TiSe2, sheet, on the lattice of TiS2 / DFT (PBEsol) / density of states within about 0.2 eV of the Fermi level 0.348 states/eV per atom
GeZrN₂ (P-6m2, hexagonal) / DFT-LDA / energy of formation -0.67 eV/atom
Zn₃TlPAs₂ (P-6m2, hexagonal), +1% biaxial strain in the (0001) plane / PET-OMat-S (machine-learned potential) / energy relative to the unstrained cell 1.099 meV/atom / mean in-plane stress, positive in tension 0.757 GPa
BiNbTe₄ (P2₁/m, monoclinic), at 2 GPa / rev-vdW-DF2 / density of states within about 0.4 eV of the Fermi level 0.623 states/eV per atom
MgCdSSe (P3m1), +3.6% uniaxial strain along [11-20] / PBEsol+D3(BJ) / mean electron mass 0.16 m_e
ZrSnS₄, nanosheet / HSEsol / ionization energy 7.13 eV
CoZrP₂ (P4/nmm, tetragonal) / DFT (PBE) / density of states within about 0.2 eV of the Fermi level 0.648 states/eV per atom
SnSSe (P-3m1, trigonal) / r2SCAN+SOC / calculated band gap 0.00 eV; vs experiment: SnSSe (alloy, P-3m1): band gap = 1.59 eV (nanostructure, diffuse reflectance)
NaY₂FeO₆ (R-3, rhombohedral), +3% uniaxial strain along [0001] / WC+U / net moment 0.30 μB/atom
Al₃GaSe₄ (I422, tetragonal), at 3 GPa / DFT (PBEsol) / density of states within about 0.2 eV of the Fermi level 0.065 states/eV per atom
ScPb₂NbO₆ (Pmm2, orthorhombic), -0.8% uniaxial strain along [010] / DFT (PBEsol) (remark: doubtful) / hole mass (harmonic mean over directions) 0.533 m_e
LiMnAsO4 (Pnma) / r2SCAN meta-GGA (remark: not the ground state) / calculated band gap 1.36 eV
PtTe (R-3m, rhombohedral), +1.5% biaxial strain in the (0001) plane / rev-vdW-DF2 / lattice constant a 4.045 Å / lattice constant c 19.82 Å / density 11.45 g/cm³ / mean distance to the nearest neighbour 2.635 Å / shortest distance from Te to its first shell of neighbours 2.635 Å / longest distance from Te to its first shell of neighbours 2.635 Å; vs experiment: unstrained PtTe (ZrCl type, R-3m): a = 3.963, c = 19.983 Å (monoclinic structure described in idealised rhombohedral symmetry, hexagonal axes)
ScIn₃N₄ (Pm-3m, cubic), -3% biaxial strain in the (001) plane / DFT (PBE) / energy relative to the unstrained cell 22.30 meV/atom / mean in-plane stress, positive in tension -9.945 GPa
beta-hafnium nitride chloride / PBE+D3(BJ) / volume 16.8 Å³/atom
rock-salt ScN (Fm-3m) / DFT-LDA / bulk modulus 227 GPa; vs experiment: bulk modulus = 221 GPa (powder, synchrotron XRD in a diamond anvil cell to 53.9 GPa)
rock-salt MnTe (Fm-3m) / DFT (PBE) (remark: not the ground state) / net moment 2.27 μB/atom
MnFe2PtB2 (Cmm2) / DFT (PBE) / net moment 0.90 μB/atom
TiNbN₂ (P2/m, monoclinic), +0.8% biaxial strain in the (001) plane / DFT-LDA / volume 9.8 Å³/atom
TiSi₂C₃ (Cmc2₁, orthorhombic) / GLLB-SC / mean electron mass 0.59 m_e
Sr2Hg4CdIn (R-3m), -0.8% uniaxial strain along [1-100] / DFT (PBEsol) / mean transverse strain 0.299 %
MnCoPtNi (Pmm2), +1% biaxial strain in the (100) plane / DFT (PBEsol) / lattice constant a 2.627 Å / lattice constant b 3.615 Å / lattice constant c 5.238 Å / density 12.27 g/cm³ / mean distance to the nearest neighbour 2.494 Å / shortest distance from Ni to its first shell of neighbours 2.525 Å
SnGe (C2/m), +4.5% biaxial strain in the (010) plane, other dimensions held / DFT (PBE) / calculated band gap 0.00 eV
ZrNi₄As₂ (P4₂/mnm, tetragonal), +2% biaxial strain in the (001) plane, other dimensions held / r2SCAN meta-GGA / density of states within about 0.4 eV of the Fermi level 0.731 states/eV per atom
RuPdSi₂ (Pmn2₁, orthorhombic) / DFT (PBE) / energy of formation -0.61 eV/atom
B1 lead selenide, +1.6% uniaxial strain along [110], other dimensions held / PET-MAD-S 1.6 (machine-learned potential) (remark: without LO-TO splitting) / top optical phonon 43 cm-1; vs experiment: unstrained PbSe (NaCl type, Fm-3m): zone-centre TO phonon = 44 cm⁻¹ (77 K)
MnFe₃ (P4/mmm, tetragonal), +1% biaxial strain in the (100) plane / DFT (PBEsol) / density of states within about 0.2 eV of the Fermi level 1.018 states/eV per atom / mean Fermi velocity 2.536 10⁵ m/s / spin polarisation near the Fermi level 41.85 % / largest spin moment on one atom 2.317 μB / energy relative to the unstrained cell 1.976 meV/atom / mean in-plane stress, positive in tension 2.927 GPa
hafnium oxide (Pca2₁, orthorhombic) / DFT (PBEsol) / hole mass (harmonic mean over directions) 1.905 m_e
NaYMn₆O₈ (R3, rhombohedral) / r2SCAN meta-GGA / largest spin moment on one atom 4.290 μB
TlSe-type thallium indium disulfide / r2SCAN meta-GGA / mean electron mass 0.39 m_e
KLaTi2O6 (Amm2) / DFT (PBE) / volume 12.3 Å³/atom
Ba₂YCu₃O₈ (P4/mmm, tetragonal) / DFT (PBEsol) / density of states within about 0.4 eV of the Fermi level 0.487 states/eV per atom